Calculated properties

trigonal SrPbMgH$_{6}$ [P3m1, trigonal]; DFT-r2SCAN; volume: 12 Å³/atom
Mg2Hg2ZnTe5 [R3m], R3m order with 0% unlike pairs; PET-OMAD-S (machine-learned potential); volume: 33 Å³/atom
trigonal In$_{2}$AlPAs$_{2}$ [P3m1, trigonal], at 1.5 gigapascals; PET-OMat-S+D3(BJ) (machine-learned potential); volume: 25 Å³/atom
rhombohedral selenium [R$\bar{3}$m, rhombohedral]; r2SCAN+D3(BJ); volume: 26 Å³/atom; vs experimental value: Se (P21/c): volume 29.25 Å³/atom (150 K, diffraction)
triclinic C$_{9}$H$_{6}$FNO$_{3}$S [P$\bar{1}$, triclinic]; DFT (LDA); volume: 10 Å³/atom; vs experimental value: volume 11.53 Å³/atom (298 K, diffraction)
C10H12Br2CuN4O2 [P-1]; r2SCAN+D3(BJ); volume: 11 Å³/atom; vs experimental value: volume 10.84 Å³/atom (123 K, diffraction)
orthorhombic NbPd$_{2}$ [Immm, orthorhombic], +2.4% equibiaxial strain in (001); DFT-PBEsol; volume: 16 Å³/atom
hexagonal tin ditelluride [P6$_{3}$mc, hexagonal]; r2SCAN+rVV10; volume: 32 Å³/atom
rhombohedral Mn$_{3}$Cr$_{5}$Fe$_{3}$Si$_{5}$ [R3m, rhombohedral], +1.5% equibiaxial strain in (0001); DFT-PBEsol (remark: doubtful); volume: 11 Å³/atom
tetragonal Rh$_{3}$Ag$_{2}$Cu$_{2}$ [I4mm, tetragonal]; DFT-PBEsol; volume: 14 Å³/atom
monoclinic Zr$_{3}$PtS$_{6}$Se$_{2}$ [C2/m, monoclinic]; r2SCAN+rVV10; volume: 22 Å³/atom
Pt2Ge2TeSe [P21], -1% uniaxial strain along [010]; DFT-HSE06; volume: 19 Å³/atom
Al3N2As [Cmc21], +1.5% biaxial strain in the (001) plane; DFT-PBEsol; volume: 14 Å³/atom
Sr3Tl [P4/mmm]; TM; volume: 43 Å³/atom
rhombohedral iridium diselenide [R$\bar{3}$m, rhombohedral]; rev-vdW-DF2; volume: 21 Å³/atom; vs experimental value: IrSe2 (Pnma): volume 19.35 Å³/atom (diffraction)
tetragonal IrPtNi$_{3}$Al$_{5}$ [P4mm, tetragonal], -1.2% equibiaxial strain in (001); DFT-r2SCAN; volume: 13 Å³/atom
rock salt strontium oxide [Fm$\bar{3}$m, cubic]; rev-vdW-DF2; volume: 18 Å³/atom; vs experimental value: volume 17.18 Å³/atom (diffraction)
rhombohedral InGa$_{3}$BAs$_{5}$ [R3m, rhombohedral], at 2 gigapascals; PET-OMAD-S (machine-learned potential); volume: 21 Å³/atom
monoclinic Rh$_{2}$NiCu$_{2}$Al$_{5}$ [Cm, monoclinic]; r2SCAN+rVV10; volume: 14 Å³/atom
tetragonal tantalum phosphide [I4$_{1}$md, tetragonal]; HISS+SOC; volume: 15 Å³/atom
monoclinic Nb$_{4}$Ir$_{3}$Pt [P2/m, monoclinic], at 5 gigapascals; SG4; volume: 15 Å³/atom
L12 TiIr$_{3}$, at 4 gigapascals; TPSS; volume: 14 Å³/atom; vs experimental value: TiIr3 (Pm-3m) at ambient pressure: volume 14.21 Å³/atom (diffraction)
Sr [Im-3m], -1.5% biaxial strain in the (111) plane; DFT-PBEsol; volume: 50 Å³/atom; vs experimental value: unstrained Sr (Fm-3m): volume 56.32 Å³/atom (diffraction)
orthorhombic titanium orthosilicate [Cmmm, orthorhombic]; rigid-ion Morse (force field); volume: 9 Å³/atom